Simulation summary

Calculations on YFeBN (P4/nmm) with r²SCAN yield a maximum spin moment within an atomic sphere of 1.94 μB. Calculations on Ru₂Ac₅O₁₂ (C2/m) with r²SCAN yield a maximum spin moment within an atomic sphere of 1.33 μB. With r2SCAN+U+rVV10, we obtain for HfFeBr₆ (C2/c) a maximum spin moment within an atomic sphere of 3.64 μB. Calculations on Rh₂BaF₁₂ (P-1) with r2SCAN+rVV10 yield a maximum spin moment within an atomic sphere of 0.94 μB. Calculations on Rh₂LaO₆ (P-31m) with r²SCAN yield a maximum spin moment within an atomic sphere of 0.68 μB. Calculations on Hf2Cr3Al (R-3m) with r²SCAN yield a maximum spin moment within an atomic sphere of 2.69 μB. With r2SCAN+U, we obtain for Li2CuW2O8 (P-1) a maximum spin moment within an atomic sphere of 0.73 μB. Experimentally, it has an ordered moment of 0.65 μB (for Cu, 1.5 K, neutron powder diffraction). With r2SCAN+U, we obtain for CaMnS₂O₈ (C2/m) a maximum spin moment within an atomic sphere of 4.24 μB. With r2SCAN+U, we obtain for CaMo₂O₉P₂ (Pnma) a maximum spin moment within an atomic sphere of 1.72 μB, a mean spin splitting ⟨ΔEs⟩ of the filled bands (topmost 1 eV) of 0.004 eV, a mean spin-splitting energy over the first 1 eV of the unoccupied bands of 0.004 eV and a min E(other magnetic orders) − min E(altermagnetic orders) of 0.3 meV per magnetic atom. With r²SCAN, we obtain for AuGd (Cmcm) a maximum spin moment within an atomic sphere of 7.14 μB. Calculations on Pt₇Ni₂LaCa₂ (R-3m) with r²SCAN yield a maximum spin moment within an atomic sphere of 0.54 μB. With r²SCAN, we obtain for IrRuBiBa₃O₉ (Cc) a maximum spin moment within an atomic sphere of 1.16 μB and a min E(other magnetic orders) − min E(altermagnetic orders) of -14 meV per magnetic atom. With r²SCAN, we obtain for AlCo₅La₁₂ (C2/m) a maximum spin moment within an atomic sphere of 1.53 μB. Calculations on PdCd₂Rb₃F₉ (P-3m1) with r²SCAN yield a maximum spin moment within an atomic sphere of 1.40 μB. Calculations on Ga₂Ir₃V (P4/mmm) with r²SCAN yield a maximum spin moment within an atomic sphere of 0.82 μB. Calculations on InCoFeTa (F-43m) with r²SCAN yield a maximum spin moment within an atomic sphere of 1.94 μB.